Simulation summary

calcium monotelluride (F-43m, #216), at p = 1.5 GPa by HSE06 → calculated smallest direct gap 3.907 eV
Ba6SnS8 (Fm-3m) by HSE06 → calculated smallest direct gap 1.955 eV
PtSSe (P-3m1, #164) by r2SCAN+D3(BJ) → calculated smallest direct gap 0.778 eV
Sr6SiGeO2 (Imm2, #44) by rev-vdW-DF2 (remark: doubtful: the gap is so narrow that the bands may be crossed or inverted) → calculated smallest direct gap 0.086 eV
RbTlTe (R3m) by HSE06 → calculated smallest direct gap 2.312 eV
TlGaAlP3 (P3m1), on the lattice of InGaAlP3 by M06-2X → calculated smallest direct gap 3.866 eV
wurtzite zinc telluride, applied [1-100]–[11-20] shear of +2.25% by HSE06 → calculated smallest direct gap 2.135 eV, energy relative to the unstrained cell 1.399 meV/atom, shear stress 0.533 GPa; vs experiment: ZnTe (P63mc): band gap = 2.3 eV (nanostructure, micro-photoluminescence of single nanowires at room temperature)
wurtzite ZnSe (P63mc), -1.5% biaxial strain in the (10-10) plane by HSE06 → calculated smallest direct gap 2.522 eV; vs experiment: unstrained ZnSe (wurtzite, P63mc): band gap = 2.8 eV (0 K, direct)
InGa3N4 (P-43m), +2% uniaxial strain along [110], other dimensions held by MN15-L → calculated smallest direct gap 1.132 eV; vs experiment: InGa3N4 (alloy, P63mc): band gap = 2.55 eV (film, 105 nm, 295 K, optical transmission)
sulfurous oxychloride (P21/m, #11) by rVV10 → calculated smallest direct gap 3.193 eV
beta-platinic oxide (Pnnm, #58), ε = -4.5% along [001], all other strain components zero by DD-r2SCANH → calculated smallest direct gap 1.887 eV
barium molybdate(VI) (Cmcm, #63) by HSE06 → calculated smallest direct gap 5.533 eV; vs experiment: BaMoO4 (I41/a): optical gap = 4.43 eV (at an unstated temperature, by optical absorption, on a single crystal)
sodium mercury selenide Na2HgSe2 (I4/mmm, #139), under biaxial strain of -0.8% in the (001) plane by evGW0@PBEsol → calculated smallest direct gap 3.054 eV
silver zinc oxide Ag2ZnO4 (I41/a, #88) by HISS → calculated smallest direct gap 2.852 eV
Al3PSb2 (I-4m2), -1.5% biaxial strain in the (001) plane by B3PW91 → calculated smallest direct gap 1.876 eV
ordered AlP0.75Sb0.25 (I-42m, #121), fixed Ga4P3Sb cell by HSE06 → calculated smallest direct gap 1.815 eV
indium monobismuthide (P42/mnm, #136), fixed InSb cell by M06-2X (remark: doubtful: the run may have ended in a false, metastable or unconverged electronic or spin state) → calculated smallest direct gap 0.994 eV
InAl4P3As2 (R3m), at 3 GPa by HSE06 → calculated smallest direct gap 2.717 eV
velikite (SnHgCu2S4), ε = -2.4% along [100], all other strain components zero by HSE06 → calculated smallest direct gap 0.876 eV, energy relative to the unstrained cell 3.640 meV/atom, uniaxial stress, positive in tension -2.238 GPa; vs experiment: unstrained SnHgCu2S4 (I-42m): band gap = 0.9 eV (powder, diffuse reflectance)
SnPbSSe (R3m, #160), uniaxial [1-100] strain of +0.8% by HSE06 → calculated smallest direct gap 0.392 eV
K-Na-Ba-Sn compound KNaBaSn (F-43m, #216) by optB88-vdW → calculated smallest direct gap 0.717 eV
magnesium tetraphosphide (P21/c, #14), at p = 5 GPa by optB88-vdW → calculated smallest direct gap 0.554 eV
Bi2Ba2O2S3 (C2/m, #12), -2.25% (100) biaxial strain, out-of-plane dimension fixed by PBEsol → calculated smallest direct gap 1.681 eV
Zn4MgSe2Te3 (R3m, #160), uniaxial [1-100] strain of +2% by HSE12 → calculated smallest direct gap 1.778 eV, energy relative to the unstrained cell 2.118 meV/atom, uniaxial stress, positive in tension 1.247 GPa